First-principles data

[LDA] tetragonal Al2GaAs3 (I-4m2, tetragonal), +3% biaxial strain in the (110) plane: lattice constant a = 3.988 Å, lattice constant c = 17.39 Å, density = 4.193 g/cm³, mean distance to the nearest neighbour = 2.463 Å, shortest distance from Al to its first shell of neighbours = 2.462 Å, longest distance from Al to its first shell of neighbours = 2.466 Å
[PBEsol] rhombohedral In2GaAlO6 (R3, rhombohedral), +0.75% biaxial strain in the (11-20) plane: lattice constant a = 5.232 Å, lattice constant c = 13.69 Å, density = 6.526 g/cm³, mean distance to the nearest neighbour = 1.960 Å, shortest distance from Al to its first shell of neighbours = 1.890 Å, longest distance from Al to its first shell of neighbours = 2.011 Å
[PBEsol] monoclinic CdMnPI (Cm, monoclinic), +2% biaxial strain in the (001) plane: lattice constant a = 6.756 Å, lattice constant b = 4.022 Å, density = 5.534 g/cm³, mean distance to the nearest neighbour = 2.489 Å, longest distance from P to its first shell of neighbours = 2.560 Å
[PBEsol] ilmenite-type zinc metastannate, at 4.5 GPa: lattice constant a = 5.269 Å, lattice constant c = 13.82 Å, density = 6.957 g/cm³, mean distance to the nearest neighbour = 2.013 Å, mean distance from the Sn site to its 6 nearest neighbours = 2.071 Å [experiment: ZnSnO3 (R-3) at ambient pressure: a = 5.284, c = 14.091 Å (powder, X-ray diffraction)]
[PBE] tetragonal Fe13Co3 (P4/mmm, tetragonal): lattice constant a = 5.694 Å, lattice constant c = 5.682 Å, density = 8.137 g/cm³, mean distance to the nearest neighbour = 2.461 Å
[PBEsol] orthorhombic Fe2OSe (Cmmm, orthorhombic): lattice constant a = 5.423 Å, lattice constant b = 5.439 Å, lattice constant c = 3.574 Å, density = 6.509 g/cm³, mean distance to the nearest neighbour = 2.096 Å, shortest distance from Fe to its first shell of neighbours = 1.920 Å
[PBE] tetragonal Ta4FeP (P4/mcc, tetragonal): lattice constant a = 6.110 Å, lattice constant c = 5.085 Å [experiment: a = 6.101, c = 5.006 Å (Nb4CoSi type, X-ray diffraction)]
[PBE] rhombohedral MgRuP2 (R3m, rhombohedral), at 3 GPa: lattice constant a = 3.781 Å, lattice constant c = 19.50 Å, density = 3.865 g/cm³, mean distance to the nearest neighbour = 2.301 Å, shortest distance from P to its first shell of neighbours = 2.231 Å, longest distance from P to its first shell of neighbours = 2.504 Å
[PBE] rhombohedral B13C2 (R-3m, rhombohedral): lattice constant a = 5.656 Å, lattice constant c = 12.12 Å, density = 2.441 g/cm³, mean distance to the nearest neighbour = 1.639 Å [experiment: a = 5.67, c = 12.19 Å; B6.5C (alloy, R-3m): density 2.44 g/cm³ (X-ray)]
[rev-vdW-DF2] In3B5N8 (Pmm2), at 1 GPa: lattice constant a = 2.700 Å, lattice constant b = 5.949 Å, lattice constant c = 11.01 Å, density = 4.792 g/cm³, mean distance to the nearest neighbour = 1.598 Å, mean distance from the In site to its 3 nearest neighbours = 2.125 Å
[PBE+D3(BJ)] orthorhombic TiMo2ReS8 (Pmm2, orthorhombic), -0.5% biaxial strain in the (010) plane: lattice constant a = 3.170 Å, lattice constant b = 11.68 Å, lattice constant c = 5.496 Å, density = 5.572 g/cm³, mean distance to the nearest neighbour = 2.388 Å, shortest distance from Re to its first shell of neighbours = 2.383 Å
[PBEsol] InSbSeTe2, 2D sheet: lattice constant a = 4.151 Å, mean distance to the nearest neighbour = 2.907 Å, height between the outermost atoms = 6.746 Å